We ran r²SCAN+U on Cr2VSiO6 (No. 2) and found that its mean atomic volume is 10.1 Å³ per atom.
When OH2I3Cl (No. 4) is calculated with r²SCAN+D4, the formation enthalpy is -0.48 eV per atom.
When alpha-Li2IrO3 (No. 12) is calculated with DFT (r2SCAN), the mean atomic volume is 8.9 Å³ per atom.
We ran r²SCAN+U fit to orders, Monte Carlo on KPdCrF6 (P-31c) and found that its Curie temperature T_C by total-energy mapping is 12 K.
We ran DFT (r2SCAN) on ScVO(BO3) (No. 62) and found that its mean atomic volume is 10.4 Å³ per atom.
We ran r²SCAN+U on Ni2Al2O5 (No. 12) and found that its mean atomic volume is 9.4 Å³ per atom.
In the lab, KFeO2 (Pbca) shows a formation enthalpy of -691 kJ/mol (298 K, thermochemical tables). When KFeO2 (No. 92) is calculated with r²SCAN+U, the formation enthalpy is -1.79 eV per atom.
We ran DFT (r2SCAN) on CdGaF5 (No. 71) and found that its total magnetic moment per atom is 0.00 μB/atom.
When Ag2Y2CdTe5 (No. 160) is calculated with DFT (PBE), the density ρ is 5.76 g/cm³, the signed distance to the hull of all other phases (positive above) is 20 meV/atom and the atomisation energy per atom is 3.44 eV per atom.
When Cr2O3(AsO4) (No. 2) is calculated with r²SCAN+U, the density ρ is 3.78 g/cm³.
We ran PBEsol+DMFT at 600 K on Mn2Ga2S5 (No. 164) (double counting: following, kelvin: 600) and found that its magnetic-ion contribution to the states at the poorer edge of that gap is 1 %.
We ran DFT (r2SCAN) on Li6SiS4I2 (No. 9) and found that its density ρ is 2.59 g/cm³, its signed distance to the hull of all other phases (positive above) is 30 meV/atom and its atomisation energy per atom is 3.52 eV per atom.
When BaSiB2O6 (No. 1) is calculated with G0W0 from r²SCAN (with r²SCAN's spin-orbit coupling added), the calculated direct bandgap E_g,dir (G0W0 with SOC) is 9.04 eV and the calculated G₀W₀+SOC gap difference E_g(direct) − E_g(fundamental) is 0.10 eV.
When PdBrF (P3m1) is calculated with DFT (r2SCAN), the total magnetic moment per atom is 0.00 μB/atom.
We ran a fit to the RPA's screening (on r²SCAN's bands) on Ga2TeS2 (No. 109) and found that its range-separation parameter μ is 1.21 Å⁻¹.
We ran DFT (r2SCAN) on LuTiTaB6 (No. 183) (NM calculation) and found that its B_0 is 248 GPa.